DFT results

1. cubic Mn3Ga (space group Fm-3m), +3% biaxial strain in the (111) plane: LDA N(E) within ~0.2 eV of E_F 1.139 states/eV per atom, ⟨v_F⟩ 1.564 10⁵ m/s, largest local magnetic moment (spin contribution) 2.091 Bohr magnetons, magnetocrystalline anisotropy per atom (positive favours an easy axis over an easy plane) -0.011 meV per atom, K_u -0.155 MJ/m³, orbital magnetic moment of the most magnetic element 0.030 Bohr magnetons [measured: unstrained Mn3Ga (D0_22, I4/mmm): magnetic anisotropy constant = 1 MJ/m³ (298 K); unstrained Mn3Ga (I4/mmm): ordered moment = 2 μB (powder, for Mn, neutron diffraction)]
2. SrPdS2O (space group Cmcm): r2SCAN+D3(BJ)-ATM atomic volume 18 Å^3/atom